First-principles data

Q: What does r2SCAN give for ScZrAu2Ga2 [P-6m2, hexagonal]?
A: The mean Bader charge (Sc) is 1.58 e, the mean Bader charge (Zr) is 1.69 e, the mean Bader charge (Au) is -1.46 e and the mean Bader charge (Ga) is -0.17 e.

Q: What does r2SCAN+rVV10 give for RuSe2 [C2/m, monoclinic]?
A: The electrons per atom (filled shells, Ru 4d) is 7.0, the band centre from the Fermi level (filled shells, Ru 4d) is -3.25 eV, the electrons per atom (filled shells, Se 4p) is 4.2 and the band centre from the Fermi level (filled shells, Se 4p) is -4.05 eV.

Measurements on C9H7NO2 (P21) find a volume of 10.46 Å³/atom (294 K, diffraction).
Q: What does r2SCAN+rVV10 give for C9H7NO2 [P2_1, monoclinic]?
A: The volume is 9.3 Å³/atom.

Q: What does r2SCAN+rVV10 give for C28H26Si2 [P-1]?
A: The formation energy is 0.02 eV/atom.